Simulation summary

Ag4CuIn3 (space group P3m1)
functional: HSE
density of states within about 0.2 eV of the Fermi energy: 0.230 states/eV per atom

MnCo3 (space group P63/mmc), biaxially strained by +1% in the (0001) plane
functional: r²SCAN-L
density of states within about 0.2 eV of the Fermi energy: 1.246 states/eV per atom
spin polarisation of the electronic states near the Fermi level: 62.28 %
largest on-site spin moment: 1.824 μB
measured: unstrained Co0.75Mn0.25 (alloy, Fm-3m): ordered moment 0.6 μB (for Co, average moment)

Ta4Mo3 (space group P6/mmm)
functional: r²SCAN
density of states within about 0.2 eV of the Fermi energy: 0.880 states/eV per atom
isotropic shear modulus μ (Hill approximation): 61.29 GPa
Hill-averaged Young's modulus: 168.6 GPa
elastic modulus C11: 338.1 GPa
elastic modulus C12: 205.6 GPa
elastic modulus C13: 148.4 GPa

NiSi2P3 (space group Imm2), +3% uniaxial strain along [001], other dimensions held
functional: vdW-DF-C09
density of states within about 0.2 eV of the Fermi energy: 0.224 states/eV per atom

RaCr2Bi2 (space group I4/mmm), biaxially strained by -1% in the (110) plane
functional: r²SCAN
density of states within about 0.2 eV of the Fermi energy: 0.476 states/eV per atom
largest on-site spin moment: 3.980 μB
total energy per atom referenced to zero strain: 1.219 meV/atom
mean in-plane normal stress in the tension-positive convention: -0.597 GPa

HfZrSeTe5 (space group Pm)
functional: HSE06+D3(BJ)
density of states within about 0.2 eV of the Fermi energy: 0.138 states/eV per atom

Ca2IrPtO6 (space group P-3m1), on the lattice of Ba2IrPtO6
functional: GGA-PBEsol
remark: doubtful
density of states within about 0.2 eV of the Fermi energy: 0.865 states/eV per atom
spin polarisation of the electronic states near the Fermi level: -15.31 %

Ca2NiN2 (space group C2/m), uniaxial ε_[010] = +1%, ε_⊥ = 0
functional: r²SCAN+rVV10
density of states within about 0.2 eV of the Fermi energy: 0.249 states/eV per atom
total energy per atom referenced to zero strain: 0.976 meV/atom
tension-positive uniaxial stress: 2.077 GPa